First-principles data

Calculations on Si15P (#216) with r²SCAN yield a lattice constant a of 10.84 Å.

Measurements on InPO4 (Cmcm) find a volume of 11.75 Å³/atom (diffraction). With GGA-PBEsol, we obtain for CrVO4-type indium phosphate (#63) a volume of 12.2 Å³ per atom.